Compound, Symmetry, System, Method, Remark, Result, observed
GeIBr2, No. 12, -, r²SCAN+D3(BJ), without LO-TO splitting, highest phonon wavenumber at q = 0 (without LO–TO splitting) 315 cm⁻¹, -
Fe3Co4Ge, P4/mmm, -, r²SCAN, without LO-TO splitting, highest phonon wavenumber at q = 0 (without LO–TO splitting) 303 cm⁻¹, -
CsNaLiTaS4, No. 82, -, r²SCAN, -, lattice parameter along the a axis 7.050 Å; unit-cell edge length c 8.974 Å; ρ_calc 3.514 g/cm^3; average distance from each atom to its closest neighbor 2.536 Å; min. S–1NN distance 2.280 Å; longest S–neighbour distance in the first coordination sphere 2.569 Å, -
Na3Sr3AsSb2, No. 189, -, PET-OMat-S (machine-learned potential), -, bulk modulus 30 GPa, -
CsNa2P, No. 166, -, PET-MAD-S 1.6 (machine-learned potential), -, bulk modulus 15 GPa, -
AlVO4 (aluminum vanadate), No. 63, -, PBEsol+U, -, conduction-band effective mass 2.12 mₑ, -
GaAlNP, No. 160, -, r²SCAN, -, formation enthalpy -0.54 eV atom⁻¹, -
Mg3CdO4, Cmmm, -, MACE-MPA-0 (machine-learned potential), -, formation enthalpy -2.35 eV atom⁻¹, -
LiPbCl3, No. 6, -, GGA-PBEsol, -, bulk modulus 12 GPa, -
LiTaIrAl, No. 216, external pressure of 4 GPa, HSE, -, computed energy gap 1.05 eV, -
MnRuAuAl, No. 216, -, PET-OMat-S (machine-learned potential), -, lowest zone-center optical phonon frequency (negative if imaginary) 124.5 cm⁻¹, -
B1 aluminum nitride, -, "-1.5% biaxial strain in (111), no Poisson relaxation", N12, -, strain energy Es 9.030 meV/atom; direction-averaged in-plane stress σip (positive for tension) -12.14 GPa, -
BaCd2AgZn, I4mm, -, GGA-PBEsol, -, mean atomic volume 24.5 Å^3/atom, -
Mg2Ag4Si2Se5S3, No. 1, -, GGA-PBEsol, -, average nearest-neighbor distance for sulfur atoms 2.150 Å, -
gamma-copper(I) bromide, No. 216, external pressure of 1 GPa, MACE-MPA-0+D3(BJ) (machine-learned potential), -, mean atomic volume 21.9 Å^3/atom, CuBr (F-43m) at ambient pressure: volume 23.03 Å³/atom (diffraction)
MgZn2S3, No. 44, constrained to the MgZn2Se3 lattice, HSE, -, computed energy gap 3.01 eV, -
Li2ScBS4, No. 82, -, r²SCAN, -, lowest zone-center optical phonon frequency (negative if imaginary) 114.9 cm⁻¹; mean electronic dielectric constant ε∞ 4.755; directionally averaged long-wavelength refractive index 2.181; Δn (ne − no) 0.058, -
B19 MoIr, No. 51, (001)-plane biaxial strain: -1%, GGA-PBEsol, -, longest Ir–neighbour distance in the first coordination sphere 2.789 Å; lattice strain Δd/d0 of the (001) planes 0.637 %, -
ordered Mg0.75Cd0.25Te, No. 215, uniaxial [111] strain of -0.5%, GGA-PBEsol, -, mean atomic volume 33.5 Å^3/atom, -
LaPtSbO6, No. 149, (0001)-plane biaxial strain: +0.8%, HSE12, -, computed min. direct gap 4.732 eV, -
TaNiCo4, No. 216, -, HSE, -, mean atomic volume 12.3 Å^3/atom, -
BaSrCrTaO6, F-43m, at 2 GPa, HSE, not the ground state, lowest zone-center optical phonon frequency (negative if imaginary) 84.84 cm⁻¹, -
TiNbMoCu, No. 216, "+1% biaxial strain in (001), no Poisson relaxation", GGA-PBEsol, -, lowest zone-center optical phonon frequency (negative if imaginary) 164.9 cm⁻¹, -
Ba2SrCa7Zn2, No. 107, constrained to the Ba2SrCa7Mg2 lattice, PET-OMat-S (machine-learned potential), without LO-TO splitting, highest phonon wavenumber at q = 0 (without LO–TO splitting) 164 cm⁻¹, -